First-principles data

Pb$_3$Ge$_5$Se$_2$Te$_6$ (Cm, #8) by sX-LDA -> computed smallest direct gap 0.622 eV
C6H5IN2 (P-1) by rVV10 -> computed smallest direct gap 1.179 eV
C$_{10}$H$_5$ClSe$_3$ (P$\bar{1}$, #2) by rVV10 -> computed smallest direct gap 0.792 eV
Ba3In2O6 (I4/mmm), +1.5% uniaxial strain along [100] by LAK -> computed smallest direct gap 2.086 eV
SiC (P3m1, #156), biaxially strained by +2% in the (11$\bar{2}$0) plane, cell otherwise fixed by PBEsol -> computed smallest direct gap 2.661 eV [experiment: unstrained SiC (3C, F-43m): smallest direct gap = 6.0 eV (298 K)]
Cs-Au-Bi compound Cs$_2$AuBi (Cmcm, #63), (100) biaxial strain, ε = -3% by LDA -> computed smallest direct gap 0.721 eV
strontium hafnium sulfide (Sr$_2$HfS$_4$) (Pbam, #55) by HSE06 -> computed smallest direct gap 2.430 eV
W$_4$S$_3$Se$_5$ (Pm, #6) by GFN1-xTB (tight binding) (remark: doubtful: it relaxed to a cell whose proportions differ from the given one's by over 8%) -> computed smallest direct gap 1.608 eV
SnCl$_2$O$_3$S$_2$ (P3$_1$21, #152) by LDA (remark: doubtful: it relaxed to a cell whose proportions differ from the given one's by over 8%) -> computed smallest direct gap 0.509 eV
SrPb2Br6 (R-3m) by r2SCAN0 -> computed smallest direct gap 4.467 eV
Rb$_2$KNF$_6$ (Fm$\bar{3}$m, #225) by SCAN+rVV10 -> computed smallest direct gap 3.389 eV
Ar (Im$\bar{3}$m, #229), under 2 GPa by DD-RSH-CAM -> computed smallest direct gap 14.54 eV [experiment: Ar (Fm-3m) at ambient pressure: optical gap = 12.06 eV (n=1 exciton in vacuum-ultraviolet absorption)]